First-principles data

iridium
functional: DFT (PBE)
cell volume per atom: 14.5 Å³ per atom
measured: volume = 14.15 Å³/atom (diffraction)

Fe8Co7Ni (P4/mmm)
functional: r²SCAN+rVV10
magnetic moment: 2.33 Bohr magnetons per atom

InN₄Sc₂Y (Pmm2, #25), -2% (001) biaxial strain
functional: DFT (PBEsol)
directionally averaged hole effective mass (harmonic mean): 0.473 m_e
elastic strain energy: 13.28 meV per atom
⟨σ∥⟩ (tension positive): -8.649 GPa

Co₂NiPdPt₂ (C2/m, #12)
functional: WC
magnetic moment: 0.93 Bohr magnetons per atom

CdMgO₄Zn₂ (Cm, #8), -2% (001) biaxial strain
functional: DFT (PBE)
electron effective mass: 0.17 m_e

Hf2Co21B6 (Fm-3m)
functional: DFT (PBE)
formation energy: -0.30 eV atom⁻¹

HgTe₂Zn (P3m1, #156)
functional: r²SCAN+D3(BJ)
remark: doubtful: it includes the strain energy of another functional's geometry
formation energy: -0.33 eV atom⁻¹

Co₄In₅La₁₁Tl₄ (Cmmm, #65)
functional: DFT (PBE)
lattice constant a: 15.22 Å
b: 22.71 Å
c lattice constant: 3.822 Å

GaInN₄Sc₂ (Fmmm, #69)
functional: DFT (PBE)
theoretical density: 5.929 g/cm^3
average nearest-neighbor distance: 2.212 Å
lattice constant a: 6.415 Å
b: 9.042 Å
c lattice constant: 12.77 Å

CGe₄PbSi₄ (R3m, #160)
functional: MACE-MPA-0 (machine-learned potential)
formation energy: 0.37 eV atom⁻¹

yttrium(III) oxide (P4̄2₁c, #114), +0.8% (110) biaxial strain
functional: DFT (r2SCAN)
remark: doubtful
directionally averaged hole effective mass (harmonic mean): 3.345 m_e

Al₂InP₃ (P3m1, #156)
functional: DFT (PBEsol)
theoretical density: 3.290 g/cm^3
average nearest-neighbor distance: 2.390 Å
lattice constant a: 3.962 Å
c lattice constant: 9.716 Å
avg. NN distance at the P site (4 neighbors): 2.429 Å

O₂PbSn, 2D form, uniaxial strain of +2% in the sheet plane, transverse to the shortest primitive vector
functional: DFT (PBE)
E_vac − E_CBM: 2.23 eV

GaNaOSe (Pmm2, #25), at 2 gigapascals
functional: PBE+D4
DOS within ~0.2 eV of EF: 0.292 states/eV per atom

B₄Co₃Ni₅ (Amm2, #38), -1% (001) biaxial strain
functional: DFT (PBEsol)
magnetic moment: 0.14 Bohr magnetons per atom

indium(III) nitride
functional: DFT (PBE)
remark: without LO-TO splitting
ω_max(Γ): 538 cm⁻¹
measured: InN (F-43m): highest zone-centre phonon = 457 cm⁻¹ (film, Raman scattering)

orthorhombic germanium monoselenide, -2.4% (100) biaxial strain
functional: rev-vdW-DF2
lattice constant a: 11.09 Å
b: 3.798 Å
c lattice constant: 4.276 Å
theoretical density: 5.593 g/cm^3
average nearest-neighbor distance: 2.588 Å
(100) out-of-plane strain: 0.773 %
measured: GeSe (orthorhombic layered, Pnma): a = 4.44, b = 3.86, c = 10.81 Å (on the paper's own axes); unstrained GeSe (orthorhombic, Pnma): density = 5.6 g/cm³ (298 K)

Ge₃S₄Sn (C2/m, #12), -2% (001) biaxial strain
functional: DFT (r2SCAN)
elastic strain energy: 6.950 meV per atom
⟨σ∥⟩ (tension positive): -2.531 GPa

fluorite-type PtAl2 (Fm-3m), +2% biaxial strain in the (001) plane
functional: DFT-LDA
theoretical bandgap: 0.00 eV
measured: unstrained PtAl2 (Fm-3m): band gap = 0 eV (a metal, no gap)

P₂SiSn (R3m, #160)
functional: HSE06@PBE
theoretical direct band gap: 1.843 eV

PdS₃SeW (P3m1, #156)
functional: rev-vdW-DF2
lattice constant a: 3.388 Å
c lattice constant: 11.47 Å
theoretical density: 6.777 g/cm^3
average nearest-neighbor distance: 2.432 Å
shortest bond length from W to its first coordination sphere: 2.450 Å
largest W–ligand distance in the first coordination shell: 2.453 Å

Al₂MgS₂Se₂ (R3̄m, #166), -1.6% (0001) biaxial strain
functional: PBE+D3(BJ)
cell volume per atom: 21.5 Å³ per atom

BiSbSe3, sheet
functional: DFT (PBE)
ionization potential (IP): 5.73 eV

P₂PbSi (P3m1, #156)
functional: SevenNet-l3i5+D3(BJ) (machine-learned potential)
remark: doubtful: the cell is unstable against strain in DFT
elastic modulus C11: 62.28 GPa
elastic modulus C12: 29.18 GPa
elastic modulus C13: 25.32 GPa
elastic modulus C33: 64.12 GPa
elastic modulus C44: -7.24 GPa

NbO₈TiW₂ (Pmmm, #47)
functional: MACE-MPA-0 (machine-learned potential)
remark: doubtful: it relaxed to a cell whose proportions differ from the given one's by over 8%; without LO-TO splitting
ω_max(Γ): 614 cm⁻¹

NTiW (P3m1, #156), +1.5% strain applied along the [0001] axis
functional: revTPSS
DOS within ~0.2 eV of EF: 0.436 states/eV per atom
mean Fermi speed: 5.250 10⁵ m/s

TaN (P-6m2), on the lattice of WN
functional: DFT (PBEsol)
DOS within ~0.2 eV of EF: 0.032 states/eV per atom
shear modulus (VRH average): 296.1 GPa
modulus of elasticity (Hill average): 729.7 GPa
elastic modulus C11: 822.7 GPa
elastic modulus C12: 292.9 GPa
elastic modulus C13: 224.8 GPa
measured: unstrained TaN (ε, P-62m): Young's modulus = 575.65 GPa (293 K)

GeS₃SeSn (P3m1, #156), -1.5% (0001) biaxial strain
functional: r²SCAN+rVV10
elastic strain energy: 5.535 meV per atom
⟨σ∥⟩ (tension positive): -2.648 GPa

NbO₅Ta (Pm, #6)
functional: GW (G₀W₀@PBE)
theoretical bandgap: 2.95 eV

N₂TiVW₂ (C222₁, #20)
functional: DFT (r2SCAN)
lattice constant a: 5.966 Å
b: 7.770 Å
c lattice constant: 5.966 Å
theoretical density: 11.88 g/cm^3
average nearest-neighbor distance: 2.075 Å
shortest bond length from W to its first coordination sphere: 2.089 Å

EuHfKNbO₆ (P4/nmm, #129)
functional: DFT (r2SCAN)
magnetic moment: 0.69 Bohr magnetons per atom

Nb₃O₈Ta (C2/m, #12), at 10 gigapascals
functional: DFT (PBE)
DOS within ~0.4 eV of EF: 0.425 states/eV per atom